{"compound": "ZrAuAl", "space_group": "No. 186", "method": "PET-OMat-S (machine-learned potential)", "enthalpy of formation [eV atom⁻¹]": -0.6}
{"compound": "rhombohedral BaBiO3", "space_group": "R-3", "system": "+1.6% uniaxial strain along [0001]", "experiment": "unstrained BaBiO3 (breathing-distorted perovskite, C2/m): highest zone-centre phonon = 565 cm⁻¹ (Raman scattering)", "method": "DFT (PBEsol)", "remark": "without LO-TO splitting", "maximum zone-center phonon frequency (no LO-TO splitting) [cm^-1]": 475}
{"compound": "Zr3SiO8", "space_group": "No. 121", "method": "DFT (PBEsol)", "atomic volume [Å³/atom]": 11}
{"compound": "Ca2RuH6", "space_group": "Fm-3m", "method": "PBEsol+DMFT", "largest screened d-shell local moment in the paramagnetic phase [μ_B]": 0.000, "max. d-shell μ_inst [μ_B]": 1.194}
{"compound": "MgZrPdAg", "space_group": "No. 216", "method": "PET-OMAD-S (machine-learned potential)", "remark": "without LO-TO splitting", "maximum zone-center phonon frequency (no LO-TO splitting) [cm^-1]": 250}
{"compound": "TiV3Ru4", "space_group": "No. 229", "method": "r2SCAN+SOC", "largest single-site spin moment (m_max) [μ_B]": 0.962, "largest single-atom μ_orb (magnitude) [μ_B]": 0.010}
{"compound": "RaAlInTe4", "space_group": "No. 23", "system": "under uniaxial strain of +2.4% in the [100] direction", "method": "r2SCAN+rVV10", "atomic volume [Å³/atom]": 38}
{"compound": "VTe2", "space_group": "No. 187", "system": "lattice fixed to that of MoTe2", "method": "hybrid DFT (HSE06)", "theoretical band gap [eV]": 0.7}